Computed values

rVV10 gives C36H30N4 (P-1) (at 2 GPa) a length of lattice vector a of 6.434 Å, a lattice constant b of 9.087 Å, a cell parameter along the c axis of 10.33 Å, a calculated density of 1.447 g cm⁻³, an average nearest-neighbor distance ⟨dNN⟩ of 1.167 Å and a distance from hydrogen to the closest atom in its first coordination shell of 1.083 Å. When C36H30N4 (P-1) is measured, a = 6.993, b = 9.675, c = 10.909 Å (single crystal, 296 K, single-crystal X-ray diffraction, on the paper's own axes).
HSE predicts that MoO3-II (-1.5% equibiaxial strain in (001)) has a calculated band-gap energy of 2.9 eV. Experiment gives unstrained MoO3 (Pnma) an optical gap of 3.05 eV (approximate).
SG4 predicts that Hf4N3 (C2/m) (-1% equibiaxial strain in (001)) has a mean atomic volume of 13 Å³ per atom.
optB88-vdW gives YCu (Cmcm) a formation energy from the elements of -0.3 eV per atom. Experimentally, YCu (Pm-3m) has a formation enthalpy of -39 kJ/mol.
HSE gives Cs2LuScTe4 (R-3m) an incompressibility of 30 GPa.
OFR2 gives MnNi7 (I4/mmm) a D(E) averaged from about 0.2 eV below to about 0.2 eV above EF of 1.026 states/eV per atom, a spin polarization around the Fermi energy of -59.93 % and a largest atomic spin magnetic moment of 3.340 Bohr magnetons.
CAM-B3LYP gives C4H10N4Te2 (P-1) (at 4 GPa) a calculated band-gap energy of 5.8 eV.
PET-OMat-S (machine-learned potential) predicts that HfZr4Zn (P4/mmm) (+1.5% equibiaxial strain in (100)) has a mean atomic volume of 22 Å³ per atom.
MGGAC gives CsInTlBi (R3m) (cell parameters taken from CsLiTlBi) (remark: doubtful) a CBM effective mass of 0.13 m_e.
GGA-PBEsol predicts that SnPb2Se3 (P-3m1) has a VRH shear modulus G of 30.90 GPa, an aggregate Young's modulus Y (VRH) of 77.86 GPa, a single-crystal elastic constant C11 of 93.23 GPa, a single-crystal elastic constant C12 of 26.52 GPa, a single-crystal elastic constant C13 of 42.04 GPa and a single-crystal elastic constant C33 of 78.30 GPa.
HSE gives NbRu2Fe (P4/mmm) a magnetization M of 1.2 μ_B/atom.
r²SCAN predicts that HfZr2Pt4Ge4 (Immm) (cell parameters taken from HfZr2Ni4Ge4) has an average nearest-neighbor distance ⟨dNN⟩ of 2.466 Å and a mean Pt-site bond distance (CN = 10) of 2.656 Å.
r²SCAN gives Ba2PtNiS6 (Fm-3m) a D(E) averaged from about 0.2 eV below to about 0.2 eV above EF of 1.014 states/eV per atom, a VRH shear modulus G of 13.80 GPa, an aggregate Young's modulus Y (VRH) of 39.10 GPa, a single-crystal elastic constant C11 of 97.01 GPa, a single-crystal elastic constant C12 of 68.99 GPa and a single-crystal elastic constant C44 of 13.66 GPa.
GGA-PBEsol predicts that SrCu (Pm-3m) has a polycrystalline longitudinal elastic wave velocity vl of 3.437 km s⁻¹, a vt (polycrystal) of 1.940 km s⁻¹ and a Debye temperature from elastic constants of 219.3 K.
CAM-B3LYP gives nevskite (BiSe) (P-3m1) (-0.75% uniaxial strain along [1-100]) a calculated minimum direct band gap of 0.167 eV.
HSE gives Sn2Ge2SeSTe2 (Pm) a calculated band-gap energy of 0.6 eV.
PET-MAD-S 1.6 (machine-learned potential) predicts that CdI3 (C2) (+2.4% biaxial strain in the (100) plane) has an elastic strain energy of 2.001 meV/atom and an average in-plane normal stress (+ tensile, − compressive) of 0.275 GPa.
SevenNet-0 (machine-learned potential) predicts that Fe2Co7Ni3 (Cm) has a mean atomic volume of 11 Å³ per atom.
GGA-PBEsol predicts that VPt2Al4 (R-3m) (+3% uniaxial strain along [1-100], other dimensions held) (remark: not the ground state) has a magnetization M of 0.0 μ_B/atom.
SevenNet-0 (machine-learned potential) gives SrZrBiSbO8 (Cm) a formation energy from the elements of -2.0 eV per atom.
HSE03 gives ZrAl2N (Cmmm) (remark: doubtful) a mean Fermi velocity ⟨vF⟩ of 6.363 10⁵ m/s.
r2SCAN+D3(BJ) gives ZrTi2Se6 (C2/m) (-2% equibiaxial strain in (001)) a D(E) averaged from about 0.2 eV below to about 0.2 eV above EF of 0.155 states/eV per atom, an elastic strain energy of 4.093 meV/atom and an average in-plane normal stress (+ tensile, − compressive) of -1.252 GPa.
PET-MAD-S 1.6 (machine-learned potential) predicts that BeHg3S4 (P-43m) has a formation energy from the elements of -0.5 eV per atom.
PET-OMat-S (machine-learned potential) predicts that Ge4Sn3Se2Te5 (R3m) has a single-crystal elastic constant C44 of 13.56 GPa, a Poisson's ratio (Hill) of 0.300, a polycrystalline longitudinal elastic wave velocity vl of 2.847 km s⁻¹, a vt (polycrystal) of 1.520 km s⁻¹ and a Debye temperature from elastic constants of 164.3 K.